Computed values

## hcp Mg [P63/mmc], (10-10) surface, 11.0 Å film
PBEsol results
workfunction: 3.7 eV
lab value: Mg (P63/mmc): work function 3.66 eV

## NiPtRu$_{2}$ [Cm, no. 8], (010) surface plane, t$_{film}$ = 5.3 Å
PBEsol results
workfunction: 4.9 eV

## GaAlAsBi [R3m, no. 160], (11-20) surface plane, t$_{film}$ = 6.5 Å
PBE results
workfunction: 4.6 eV

## ordered SnS$_{0.5}$Te$_{0.5}$ [R-3m, no. 166], (11-20) surface plane, t$_{film}$ = 6.4 Å
PBEsol results
workfunction: 4.3 eV

## Zr$_{2}$Si [I4/mcm, no. 140], (101) surface plane, t$_{film}$ = 6.2 Å
PBEsol results
workfunction: 3.3 eV

## Ru2GaP [P21], (100) surface, 9.5 Å film
LAK results
workfunction: 4.5 eV

## NiFeB$_{2}$ [Amm2, no. 38], (010) surface plane, t$_{film}$ = 7.0 Å
LDA results
workfunction: 5.1 eV

## orthorhombic SnCa$_{2}$, (001) surface plane, t$_{film}$ = 19.2 Å
PBE results
workfunction: 3.2 eV

## TaAsBr [R3m, no. 160], 2D form, N = 2 layers
r²SCAN results
remark: doubtful
workfunction: 4.0 eV

## Fe [Fm-3m, no. 225], (111) surface plane, t$_{film}$ = 3.9 Å
PBE results
workfunction: 5.1 eV
lab value: Fe (Im-3m): work function 4.3 eV (single crystal, (111) face)

## ordered Ta$_{0.5}$Nb$_{0.5}$C [P4/mmm, no. 123], (110) surface plane, t$_{film}$ = 8.9 Å
LDA results
workfunction: 3.7 eV

## HfMoSi [Pnma], (010) surface, 5.2 Å film
PBEsol results
workfunction: 4.1 eV

## Os [P6$_{3}$/mmc, no. 194], (10-11) surface plane, t$_{film}$ = 12.5 Å
PBEsol results
workfunction: 5.4 eV
lab value: Os (P63/mmc): work function 5.93 eV (Richardson value, thermionic emission)

## Pd$_{2}$LiSb [Fm-3m, no. 225], (110) surface plane, t$_{film}$ = 9.0 Å
WC results
workfunction: 4.1 eV

## ordered Sc$_{0.5}$In$_{0.5}$N [R-3m, no. 166], (11-20) surface plane, t$_{film}$ = 4.9 Å
PBE results
workfunction: 4.0 eV

## CoW [P-6m2, no. 187], (11-20) surface plane, t$_{film}$ = 8.1 Å
r²SCAN results
remark: doubtful
workfunction: 4.2 eV

## WNbS$_{4}$ [C2/m, no. 12], 2D form, N = 2 layers
PBE+D3(BJ) results
workfunction: 5.9 eV

## MgZrN2 [R-3m], (10-10) surface, 5.6 Å film
PBE results
workfunction: 3.9 eV

## IrMn$_{3}$ [P6$_{3}$/mmc, no. 194], (0001) surface plane, t$_{film}$ = 4.0 Å
PBEsol results
remark: doubtful
workfunction: 5.2 eV

## Pt$_{2}$Mo [Immm, no. 71], (001) surface plane, t$_{film}$ = 16.5 Å
PBE results
workfunction: 5.4 eV

## Sn$_{2}$Hf [P6$_{2}$22, no. 180], (0001) surface plane, t$_{film}$ = 10.1 Å
PBE results
workfunction: 4.1 eV

## WHfO$_{4}$, (010) surface slab, thickness ≈ 10 Å, indexed as {110} in the underlying tetragonal cell
PBE results
workfunction: 3.4 eV

## Fe$_{2}$TaSc [Fm-3m, no. 225], (110) surface plane, t$_{film}$ = 6.4 Å
r²SCAN results
remark: doubtful
workfunction: 4.3 eV

## RuSc, (110) surface slab, roughly 9 Å in thickness, outermost Sc sites occupied by Hf
r²SCAN results
workfunction: 4.3 eV